DFT results

Within r2SCAN, gamma-MoNi3 is found to have a net magnetic moment μ of 0.00 μB per atom. Within r2SCAN, tetragonal Sn2GeO4 (space group P4_2/mbc) is found to have a static relative permittivity ε_r screening a point charge of 15.3. Within r2SCAN, H at an interstitial site (H_i) in orthorhombic ZrAsP (space group Pnma) is found to have a binding energy of an extra hydrogen atom to the host lattice of -1.32 eV, a ΔV_rel(H_i) of 4.5 Å3 and a M_tot(host cell + one H atom) − M_tot(host cell) of 0.00 μB. Within HSE06, orthorhombic Li3AlSb2 (space group Cmce) is found to have a calculated minimum direct band gap of 1.36 eV and a calculated band gap with SOC of 1.16 eV. monoclinic Pr3IrTe2 (space group C2/m) was studied in r2SCAN (remark: 4f moments left out), where its net magnetic moment μ equals 0.00 μB per atom. Within PBEsol, cubic Ba4Bi3 (space group I-43d) is found to have a volume of 41.2 Å³ per atom. When it is measured, the volume is 41.94 Å³/atom (diffraction). Within r2SCAN, tetragonal Sr3Ru4O12 (space group I4/mmm) is found to have a G of 95 GPa and an elastic modulus (E) of 240 GPa. triclinic LiGdHg4Cd6Te6Se6 (space group P1) was studied in r2SCAN+rVV10, where its E_f equals -0.59 eV atom⁻¹.